With LDA, we obtain for Ge4Hf3Pt4Sc (P-43m) a shear elastic modulus of 52 GPa and a Young modulus of 140 GPa.
With r²SCAN, we obtain for O7PbSm2Zr (P4122) a V/N of 14.0 Å³ per atom.
With r²SCAN+U+rVV10, we obtain for Ca4Ni3O8(O2)2 (P-1) a B0 of 103 GPa.
With r²SCAN, we obtain for Ca2N8Zr5 (C2/m) a computed band gap of 1.49 eV.
With r²SCAN, we obtain for the (110) surface of BaLaAlTiO6 (P4mm) an IP of 5.99 eV.
Calculations on HgMnRh2 (P21/m) with r²SCAN yield an E_f of -0.13 eV per atom.
Calculations on Mg3Ga4O9 (C2/m) with HSE06 yield a computed minimum direct band gap of 3.96 eV, a computed band gap including spin-orbit coupling of 3.96 eV, a theoretical density of 5.06 g/cm^3 and an energy above the convex hull of competing phases of 37 meV/atom.
Calculations on the Au2O3Si(001) surface (C2/c) with r²SCAN yield an IP of 6.02 eV.
Calculations on HgIn2P4Sn (P-42m) with PBEsol yield a B0 of 66 GPa.
With r²SCAN, we obtain for MoSi2-type Hf2Cu (I4/mmm) a theoretical density of 12.56 g/cm^3, an atomization energy per atom of 5.69 eV per atom and an electronic density of states at the Fermi level N(EF) of 0.473 per eV per atom.
Calculations on Pd2S4Th (I41/a) with r²SCAN+rVV10 yield a theoretical density of 6.80 g/cm^3, an energy above the convex hull of competing phases of 26 meV/atom and an atomization energy per atom of 5.15 eV per atom.
With the study of a defect in DD-RSH-CAM (with r²SCAN+rVV10's lattice and size correction), we obtain for the H(i) defect in K3OSb (P-1) a DD-RSH-CAM formation energy of H_i⁺ at the VBM referenced to H2 gas of -0.12 eV.
With r²SCAN, we obtain for Cu12Ga (R-3) an E_f of -0.03 eV per atom.
With r²SCAN+rVV10, we obtain for Se2SnSr (C2/m) a V/N of 29.0 Å³ per atom.
Calculations on O10S2SnSr6Zr2 (P-1) with r²SCAN yield a theoretical density of 4.98 g/cm^3, an energy above the convex hull of competing phases of 17 meV/atom and an atomization energy per atom of 5.89 eV per atom.
With HSE06, we obtain for Ca3GeO (Pnma) a computed minimum direct band gap of 0.65 eV, a theoretical density of 3.30 g/cm^3 and an energy above the convex hull of competing phases of -14 meV/atom. Experimentally, Ca3GeO (Imma) has a band gap of 0.8 eV (powder, diffuse reflectance).
Calculations on the Ac2AlGaO6(101) surface (P4/mmm) with r²SCAN yield a specific surface energy of 1.57 J/m2.
Calculations on MgN3TaZn (Cc) with HSE06 yield a computed minimum direct band gap of 4.05 eV, a theoretical density of 6.68 g/cm^3 and an energy above the convex hull of competing phases of 31 meV/atom.
Calculations on the FeTcTi2(103) surface (P4/mmm) with r²SCAN yield a vacuum work function of 4.17 eV.
Calculations on KCa4Hg2TlC16 (C2/m) with r²SCAN+rVV10 yield a B0 of 87 GPa.
With r²SCAN+rVV10, we obtain for AgW2S4I (P2/c) a V/N of 22.1 Å³ per atom.
Calculations on CdMgS2 (R32) with HSE06 yield a computed band gap of 3.08 eV.
Calculations on K6Ba2Pt15 (R-3m) with r²SCAN yield a net spin moment of 0.00 μB/atom.
Calculations on tetragonal BiOI (P4/nmm) with HSE06 yield a computed band gap of 2.32 eV. When it is measured, the band gap is 1.73 eV.